## HfZrSn4S8Se4 in P1, neutral S vacancy (site 8 of 8), 36-atom cell
r2SCAN results
calculated widest band gap in the vicinity of the Fermi level: 0.726 eV
calculated occupied-unoccupied gap: 0.726 eV

## MgPbO2 in #129, neutral Mg-on-Pb antisite, supercell of 32 atoms
HSE06@PBE results
calculated widest band gap in the vicinity of the Fermi level: 3.129 eV
calculated occupied-unoccupied gap: 3.129 eV

## alpha-silicon nitride, Ge atom occupying a Si lattice site (site 2 of 2), on 1 of 12 sublattice sites
rev-vdW-DF2 results
calculated widest band gap in the vicinity of the Fermi level: 4.397 eV
calculated occupied-unoccupied gap: 4.397 eV
lab value: undoped Si3N4 (P31c): optical gap = 5.6 eV (powder, diffuse reflectance edge)

## GeSi5N8 in Pm, neutral N vacancy (site 8 of 8), 28-atom cell
GFN1-xTB (tight binding) results
remark: doubtful
calculated widest band gap in the vicinity of the Fermi level: 1.186 eV

## ordered In0.5Ga0.5S in #31, neutral vacant In site, supercell of 32 atoms
LDA results
remark: doubtful: the moment doesn't fit the electron count, so bands are partly filled on this k-mesh
calculated widest band gap in the vicinity of the Fermi level: 0.995 eV
calculated occupied-unoccupied gap: 0.000 eV

## Pb3Zr2TiO9 in #6, P atom occupying an O lattice site (site 8 of 9), P doping level: 11.1%
LDA results
calculated widest band gap in the vicinity of the Fermi level: 0.512 eV
calculated occupied-unoccupied gap: 0.000 eV

## LaY3O6 in #156
r2SCAN results
calculated widest band gap in the vicinity of the Fermi level: 4.492 eV
calculated occupied-unoccupied gap: 4.492 eV

## ordered Ge0.25Si0.75O2 in #65
HSE06@PBE results
calculated widest band gap in the vicinity of the Fermi level: 6.077 eV
calculated occupied-unoccupied gap: 6.077 eV

## In3Ga2AlN6 in #8, Pb atom occupying an In lattice site (site 1 of 3), on 1 of 9 sublattice sites
r2SCAN results
calculated widest band gap in the vicinity of the Fermi level: 0.768 eV
calculated occupied-unoccupied gap: 0.000 eV

## MgZn5O6 in #157, Cl atom occupying an O lattice site (site 2 of 3), on 1 of 18 sublattice sites
PBEsol results
calculated widest band gap in the vicinity of the Fermi level: 1.153 eV
calculated occupied-unoccupied gap: 0.000 eV

## YAlO3 (yttrium orthoaluminate) in #74
HSE06@PBE results
calculated widest band gap in the vicinity of the Fermi level: 6.234 eV
calculated occupied-unoccupied gap: 6.234 eV

## ordered Ge1.5Si1.5N4 in #174
mBJ results
calculated widest band gap in the vicinity of the Fermi level: 4.633 eV
calculated occupied-unoccupied gap: 4.633 eV

## cristobalite-type BPO4 in I-4, neutral B vacancy, 30-atom cell
HSE06@PBE results
calculated widest band gap in the vicinity of the Fermi level: 6.134 eV
calculated occupied-unoccupied gap: 1.533 eV
total magnetic moment per cell: 3 Bohr magnetons
maximum atom-resolved spin moment: 0.364 Bohr magnetons

## CuCrS2 (copper chromium disulfide) in #160, neutral vacant Cr site, 28-atom supercell at +3% (0001) epitaxial strain
PBEsol results
remark: doubtful: the moment doesn't fit the electron count, so bands are partly filled on this k-mesh
calculated widest band gap in the vicinity of the Fermi level: 0.229 eV
calculated occupied-unoccupied gap: 0.000 eV
lab value: CuCrS2 (R3m): band gap = 0.83 eV (nanostructure, UV-vis-NIR absorption)

## K2TaNbO6 in #123
HSE06 results
calculated widest band gap in the vicinity of the Fermi level: 2.898 eV
calculated occupied-unoccupied gap: 2.898 eV
lab value: KTa0.5Nb0.5O3 (alloy): band gap = 3.6 eV

## Al3NPAs in #44
PBE0@PBE results
calculated widest band gap in the vicinity of the Fermi level: 1.833 eV
calculated occupied-unoccupied gap: 1.833 eV